Compound  Space group  Case  Functional  Remark  Volume per atom [Å3/atom]  measured
Al6 Ga1 N8 Sc1  C2/m  -  DFT-PBEsol  -  8.9  -
C2 Nb1 Ta1  P4/mmm  -  WC  -  11.1  -
K2Co3SnF12  R-3m  -  PBE+U  -  17.0  -
half-Heusler YNiBi  -  (001) biaxial strain, ε = +1.5%  PET-OMAD-S (machine-learned potential)  -  22.3  -
Al5P2As3  I-4m2  +1% uniaxial strain along [100]  MACE-MPA-0 (machine-learned potential)  -  22.3  -
MgGeN2  P3m1  -  DFT-PBE  -  12.3  -
Ni3Pd  P-6m2  -  DFT-PBE  -  12.2  -
Ge4 Hf1 N8 Si1  R3m  (10-10) biaxial strain, ε = -1.6%  DFT (r2SCAN)  -  10.0  -
Lu2 Ni3 Si5  Ibam  -  PET-OMat-S (machine-learned potential)  -  14.6  -
Al2 As3 In4 P3  Pmm2  -  DFT-PBEsol  -  24.9  -
Pt2SnSi  Pmn21  -  PET-MAD-S 1.6 (machine-learned potential)  -  17.3  -
Cu1 H4 P1  Cmmm  at p = 4 GPa  rev-vdW-DF2  -  7.7  -
Se4 Si1 Sn1  P-3m1  -  DFT (LDA)  -  42.3  -
Hf1 O4 Ti1  P4/mmm  -  DFT-PBEsol  -  9.9  -
Mg1 Ni1 O2  C2/m  -  DFT (r2SCAN)  not the ground state  9.1  -
N1 Nb1  P6_3mc  at p = 3 GPa  DFT-PBEsol  -  12.6  N1 Nb1 (Fm-3m) at ambient pressure: volume = 10.57 Å³/atom (diffraction)
C1 Si2  P3m1  at p = 4 GPa  DFT-PBEsol  -  12.3  -
As3 Ga5 Sb2  R3m  (11-20) biaxial strain, ε = +1.2%  DFT (r2SCAN)  -  25.7  -
Br3 I3 Sc2  R3  -  vdW-DF-cx  -  32.1  -
Mg1 O2 Zn1  P3m1  (0001) biaxial strain, ε = +1.6%  rigid-ion Morse (force field)  -  11.9  -
B1 LaS  -  at p = 3 GPa  r2SCAN+D4  -  24.4  LaS (Fm-3m) at ambient pressure: volume = 24.24 Å³/atom (diffraction)
Ba1 Ca2 F6  P-3m1  -  PET-OMAD-S+D3(BJ) (machine-learned potential)  -  15.0  -
Au1 Cu3 O12 V4  R-3  -  PBE+U  -  10.1  -
Ge3 La2 Ru6 Si1  P-6m2  (0001) biaxial strain, ε = -1.2%  PET-MAD-S 1.6 (machine-learned potential)  -  17.1  -
MoB2  P63/mmc  at 4 GPa  DFT-PBEsol  -  8.9  MoB2 (P6/mmm) at ambient pressure: volume = 8.27 Å³/atom (diffraction)
Al3 Ga2 In1 N6  P3m1  (10-10) biaxial strain, ε = -1.6%  PET-OMat-S+D3(BJ) (machine-learned potential)  -  11.4  -
rock-salt LaSb  -  -  DFT (r2SCAN)  -  35.3  volume = 33.93 Å³/atom (diffraction)
demicheleite-(Cl) (BiSCl)  -  at p = 3 GPa  PBE+D3(BJ)  -  23.2  BiSCl (Pnma) at ambient pressure: volume = 25.79 Å³/atom (diffraction)
Ge1 Ir1 La1  I4_1md  -  DFT (r2SCAN)  -  22.7  -
Ag1 Li1 O1  I4/mmm  -  MACE-MPA-0+D3(BJ) (machine-learned potential)  -  13.2  -
BaHgPb  C2/m  -  DFT-PBEsol  -  31.9  -
F2 H1 Na1  R-3m  -  SevenNet-l3i5 (machine-learned potential)  -  12.4  volume = 11.98 Å³/atom (diffraction)